Cu$_{3}$Te$_{2}$ in No. 99 was studied in RPBE, where its density of states within about 0.2 eV of the Fermi level equals 0.386 states/eV per atom. Within PET-OMat-S+D3(BJ) (machine-learned potential), YIn$_{2}$GaO$_{6}$ in No. 146 (+1% uniaxial strain along [1-100]) is found to have a volume of 12.5 Å³/atom. Within SevenNet-l3i5+D3(BJ) (machine-learned potential), In2NP in Pmc21 (-2% uniaxial strain along [100]) (remark: without LO-TO splitting) is found to have a highest zone-center phonon frequency of 468 cm-1. AgCuIn$_{2}$S$_{4}$ in No. 82 was studied in DFT-LDA (remark: doubtful: it includes the strain energy of another functional's geometry), where its formation energy equals -0.54 eV/atom. InGa2As2Sb in P3m1 (-1% biaxial strain in the (10-10) plane) was studied in PBE+D3 (remark: doubtful), where its density of states within about 0.2 eV of the Fermi level equals 0.024 states/eV per atom. Within r²SCAN+D3(BJ), MoO$_{2}$ in No. 141 is found to have a volume of 12.9 Å³/atom. In experiments on MoO2 (P21/c), the volume is 10.96 Å³/atom (diffraction). Mo3Ru5 in Pmm2 (+1.5% biaxial strain in the (001) plane) was studied in r²SCAN, where its density of states within about 0.2 eV of the Fermi level equals 0.991 states/eV per atom, its energy relative to the unstrained cell equals 9.586 meV/atom and its mean in-plane stress, positive in tension equals 7.405 GPa. Within GGA-PBEsol, GaSc2BN4 in P3m1 is found to have a mean electron effective mass of 0.27 m_e. Within HSE06@PBE, a free-standing 2D crystal of BiSbSeTe$_{2}$ (+3% uniaxial strain along a shortest lattice vector, other dimensions held) is found to have a theoretical smallest direct gap of 1.331 eV. Within r²SCAN, AlBNAs in R3m (-2.25% biaxial strain in the (10-10) plane, other dimensions held) is found to have a theoretical smallest direct gap of 1.120 eV. Within GGA-PBE, Hg$_{6}$SSe$_{4}$Te in No. 156 (on the lattice of Cd6SSe4Te) (remark: doubtful) is found to have a shear modulus (Hill average) of 10.88 GPa, a Young's modulus (Hill average) of 30.33 GPa, an elastic constant C11 of 61.68 GPa, an elastic constant C12 of 45.61 GPa, an elastic constant C13 of 34.33 GPa and an elastic constant C33 of 76.93 GPa. Within EAM (force field), TiCu in No. 187 (remark: doubtful: it relaxed to a cell whose proportions differ from the given one's by over 8%) is found to have a shear modulus (Hill average) of 33.45 GPa, a Young's modulus (Hill average) of 89.95 GPa, an elastic constant C11 of 137.1 GPa, an elastic constant C12 of 93.71 GPa, an elastic constant C13 of 55.75 GPa and an elastic constant C33 of 184.5 GPa. In the lab, TiCu (amorphous) shows a Young's modulus of 96.7 GPa (293 K). Within DFT-LDA, PbBi in No. 123 (-1% biaxial strain in the (110) plane) is found to have a density of states within about 0.2 eV of the Fermi level of 0.530 states/eV per atom and a mean Fermi velocity of 10.84 10⁵ m/s. A free-standing 2D crystal of ZrSnN$_{2}$Cl$_{2}$ (+2% biaxial strain in its plane) was studied in GGA-PBEsol, where its ionization energy equals 7.07 eV. CsCl-type CoAl (at 3 GPa) was studied in GGA-PBEsol, where its density of states within about 0.2 eV of the Fermi level equals 0.396 states/eV per atom and its mean Fermi velocity equals 2.982 10⁵ m/s. Within PET-OMAD-S (machine-learned potential), Mg$_{5}$S$_{3}$Se$_{2}$ in No. 119 (remark: without LO-TO splitting) is found to have a highest zone-center phonon frequency of 374 cm-1. MnFeNi6 in P4/mmm was studied in MACE-MPA-0 (machine-learned potential), where its formation energy equals -0.11 eV/atom. Within SevenNet-l3i5 (machine-learned potential), Nb$_{3}$V$_{3}$As$_{2}$ in No. 155 (+1.6% uniaxial strain along [11-20]) is found to have a volume of 15.5 Å³/atom. KMgYN$_{2}$ in No. 115 (at 1 GPa) was studied in HSE06@PBE, where its theoretical smallest direct gap equals 2.699 eV. Within DFT-LDA, K5CuSb2 in R-3m (-2.4% biaxial strain in the (0001) plane) is found to have a volume of 31.4 Å³/atom. Within DFT-LDA, CsCl-type AgZn is found to have a density of states within about 0.2 eV of the Fermi level of 0.236 states/eV per atom and a mean Fermi velocity of 14.26 10⁵ m/s. ZrP2S6 in Fdd2 (+1.2% biaxial strain in the (100) plane) was studied in HSE06@PBE, where its theoretical band gap equals 3.15 eV. CoCu$_{3}$ in No. 166 (-4.5% biaxial strain in the (11-20) plane) was studied in LAK, where its density of states within about 0.2 eV of the Fermi level equals 0.446 states/eV per atom, its mean Fermi velocity equals 5.610 10⁵ m/s, its spin polarisation near the Fermi level equals -42.45 % and its largest spin moment on one atom equals 1.944 μB. GeSi$_{2}$O$_{6}$ in No. 5 (+1.6% uniaxial strain along [100]) was studied in GGA-PBEsol, where its longest distance from O to its first shell of neighbours equals 1.745 Å and its mean transverse strain equals -0.334 %.